Simulation summary

1. Pt-Pd-Sn compound PtPd₈Sn₂, (001) surface slab, approximately 12 Å thick, indexed in the ordered unit cell, with Au on the outermost Pd sites: PBEsol+DMFT computed band gap 0.00 eV
2. cubic perovskite cesium strontium fluoride: DFT-HSE06 unit-cell parameter a 4.788 Å [experiment: a = 4.75 Å]
3. Ba3SrIn4P4 [I4mm]: DFT-HSE06 average volume per atom 32.3 Å3/atom
4. Y-Ni-Zn compound YNi₄Zn₈ [C2/m, No. 12], platinum on the nickel site (Pt_Ni), 1 out of 8: SevenNet-0 (machine-learned potential) substitutional energy -0.77 eV